[PBEsol] tetragonal HfTaNb2N4 (P4mm): single-crystal elastic constant C33 = 540.3 GPa, single-crystal elastic constant C44 = 90.67 GPa, VRH Poisson's ratio = 0.308, polycrystalline longitudinal sound velocity = 6.612 km/s, v_t (polycrystal) = 3.481 km/s, Debye temperature (elastic) = 525.4 K
[PBEsol] hexagonal TaN (P63/mmc): single-crystal elastic constant C13 = 193.4 GPa, single-crystal elastic constant C33 = 672.4 GPa, single-crystal elastic constant C44 = 230.0 GPa, VRH Poisson's ratio = 0.241, polycrystalline longitudinal sound velocity = 6.577 km/s, v_t (polycrystal) = 3.840 km/s
[PBEsol] B11 TiAg, +1.5% biaxial strain in the (001) plane: DOS within ~0.2 eV of E_F = 0.431 states/eV per atom, orientationally averaged unscreened plasma frequency = 4.175 eV, ab-plane unscreened plasma frequency = 4.606 eV, c-axis Drude plasma frequency = 3.139 eV, mean ρ_0 × λ over crystal directions = 19.33 10⁻¹⁶ Ω m², ab-plane ρ × λ = 16.72 10⁻¹⁶ Ω m²
[PBEsol] PbTiO3 (P4mm), at 8 GPa: bulk modulus B_0 = 182 GPa; vs measured: PbTiO3 (tetragonal perovskite, P4mm) at ambient pressure: bulk modulus 88 GPa (single crystal, Brillouin light scattering)
[Tersoff (force field)] wurtzite GaN (P63mc), at 8 GPa: V/N = 11.0 Å^3/atom; vs measured: GaN (P63mc) at ambient pressure: volume 11.52 Å³/atom (diffraction)
[PET-OMAD-S (machine-learned potential)] B1 ScS, at 5 GPa: polycrystalline longitudinal sound velocity = 7.355 km/s, v_t (polycrystal) = 4.064 km/s, Debye temperature (elastic) = 531.8 K
[SevenNet-0 (machine-learned potential)] tetragonal La2Bi (I4/mmm): V/N = 34.5 Å^3/atom
[PBEsol] trigonal NiCuRu (P3m1): Debye temperature (elastic) = 461.7 K
[PBEsol] tetragonal HfTi2C3 (I4/mmm): crystallographic density D_x = 7.988 g/cc, ⟨d_NN⟩ = 2.136 Å, cell parameter a = 3.128 Å, lattice parameter c = 13.19 Å, average distance from the Ti site to its 6 nearest neighbors = 2.197 Å
[PBE] hcp Mg (P63/mmc), +1.5% biaxial strain in the (10-10) plane: V/N = 23.1 Å^3/atom; vs measured: unstrained Mg (P63/mmc): volume 23.24 Å³/atom (diffraction)
[PET-OMAD-S (machine-learned potential)] α-Ga2O3 (R-3c), at 12 GPa (remark: without LO-TO splitting): top zone-centre optical mode = 721 cm-1; vs measured: Ga2O3 (corundum, R-3c): highest zone-centre phonon 686.7 cm⁻¹ (film, Raman scattering)
[r²SCAN] face-centered cubic Al, at 5 GPa: λ = 0.314, electronic MFP λ_e (T = 300 K) = 34.11 nm; vs measured: Al (Fm-3m) at ambient pressure: electron–phonon coupling constant 0.38 (by McMillan's formula)
[r²SCAN] cubic LuH2 (remark: doubtful): DOS within ~0.4 eV of E_F = 0.165 states/eV per atom
[r²SCAN] tetragonal LaGe2 (I4/mmm): crystallographic density D_x = 5.783 g/cc, ⟨d_NN⟩ = 2.546 Å, cell parameter a = 4.426 Å, lattice parameter c = 8.331 Å, average distance from the Ge site to the atoms in its nearest-neighbour shell = 2.314 Å; vs measured: LaGe2 (α-ThSi2 type, I41/amd): density 7.059 g/cm³ (pycnometric)
[r²SCAN] AlB2-type ZrB2, -0.5% biaxial strain in the (10-10) plane: ρ(300 K) = 5.0 μΩ cm; vs measured: unstrained ZrB2 (hexagonal, P6/mmm): resistivity 9.2 μΩ cm
[PBE] trigonal Ni2Ga3 (P-3m1), +2% biaxial strain in the (0001) plane: DOS within ~0.2 eV of E_F = 0.299 states/eV per atom
[PET-OMAD-S (machine-learned potential)] ilmenite MgSnO3: single-crystal elastic constant C44 = 70.87 GPa, VRH Poisson's ratio = 0.281, polycrystalline longitudinal sound velocity = 6.686 km/s, v_t (polycrystal) = 3.691 km/s, Debye temperature (elastic) = 545.0 K
[PBEsol] orthorhombic Ca3Al2Si2 (Immm): Debye temperature (elastic) = 460.0 K
[PBEsol] rhombohedral ordered Cd0.5Zn0.5S (R3m): cell parameter a = 3.934 Å, lattice parameter c = 19.53 Å, crystallographic density D_x = 4.603 g/cc, ⟨d_NN⟩ = 2.368 Å
[PBEsol] half-Heusler LiZnP: wavenumber of the lowest-lying optical phonon at the Brillouin zone centre (negative if imaginary) = 236.0 cm-1, average lattice thermal conductivity at 300 K = 10.17 W/m·K
[PBEsol] trigonal SrZn2As2 (P-3m1): V/N = 21.9 Å^3/atom
[PET-MAD-S 1.6+D3(BJ) (machine-learned potential)] tetragonal GePbC2 (P-4m2): Hill shear modulus = 85.14 GPa, modulus of elasticity (Hill average) = 209.8 GPa, single-crystal elastic constant C11 = 273.9 GPa, single-crystal elastic constant C12 = 31.49 GPa, single-crystal elastic constant C13 = 91.07 GPa, single-crystal elastic constant C33 = 201.3 GPa
[r²SCAN+D3(BJ)] cubic AuAlGa (F-43m): DOS within ~0.4 eV of E_F = 0.280 states/eV per atom
[PBEsol] antifluorite K2Se (Fm-3m): cell parameter a = 7.585 Å, crystallographic density D_x = 2.393 g/cc, ⟨d_NN⟩ = 3.284 Å, smallest first-neighbour distance of potassium = 3.284 Å, distance from potassium to the furthest atom in its first coordination sphere = 3.284 Å; vs measured: a = 7.68 Å (fluorite, X-ray diffraction), density 2.29 g/cm³ (cubic, 298 K)